DFT results

We ran PBEsol on In2GaAlP4 in P1 (Cm order with 54% unlike pairs) and found that its lattice parameter a is 3.992 Å, its lattice constant b is 6.924 Å, its unit cell dimension c is 7.697 Å, its theoretical density is 4.117 g/cc and its average nearest-neighbor distance ⟨dNN⟩ is 2.408 Å.
We ran r²SCAN on orthorhombic ordered SnS0.25Se0.5Te0.25 in Pmmm, no. 47 and found that its lattice parameter a is 4.267 Å, its lattice constant b is 6.095 Å, its unit cell dimension c is 8.521 Å, its theoretical density is 5.937 g/cc, its average nearest-neighbor distance ⟨dNN⟩ is 2.971 Å and its shortest center-to-vertex distance in the S coordination polyhedron is 2.893 Å.
When trigonal Ga8NAs4Sb3 in P3m1, no. 156 is calculated with PBEsol, the lattice parameter a is 4.026 Å, the unit cell dimension c is 26.64 Å, the theoretical density is 5.492 g/cc and the average nearest-neighbor distance ⟨dNN⟩ is 2.411 Å.
When Ba3ZrTi2O9 in P4mm (at 15 GPa) is calculated with r²SCAN, the lattice parameter a is 3.984 Å, the unit cell dimension c is 11.86 Å, the theoretical density is 6.553 g/cc and the average nearest-neighbor distance ⟨dNN⟩ is 2.121 Å.
When hexagonal Zr2Al3C4 in P6_3/mmc, no. 194 is calculated with r²SCAN, the lattice parameter a is 3.348 Å, the unit cell dimension c is 22.21 Å, the theoretical density is 4.796 g/cc and the average nearest-neighbor distance ⟨dNN⟩ is 2.108 Å. When Zr2Al3C4 (P63/mmc) is measured, a = 3.34 Å (film, in-plane X-ray diffraction). When Zr2Al3C4 (P63mc) is measured, the density is 4.73 g/cm³ (ceramic).
We ran PBEsol on cubic NbN and found that its lattice parameter a is 4.378 Å, its theoretical density is 8.464 g/cc, its average nearest-neighbor distance ⟨dNN⟩ is 2.189 Å and its closest interatomic contact involving niobium is 2.189 Å. Measurements on it find a = 4.389 Å (cubic NbN III, nitrogen-deficient, 11.8-12.4% N) and a density of 8.43 g/cm³ (B1 (NaCl)).
When orthorhombic EuNdSi9 in Pmmn, no. 59 is calculated with PBE+U, the lattice parameter a is 3.804 Å, the lattice constant b is 9.050 Å and the unit cell dimension c is 12.43 Å.
When monoclinic ordered W0.875Mo0.125 in C2/m, no. 12 (-1.2% biaxial strain parallel to (001)) is calculated with r²SCAN, the lattice parameter a is 5.416 Å, the lattice constant b is 8.849 Å, the unit cell dimension c is 5.532 Å, the theoretical density is 18.34 g/cc, the average nearest-neighbor distance ⟨dNN⟩ is 2.708 Å and the shortest center-to-vertex distance in the W coordination polyhedron is 2.708 Å.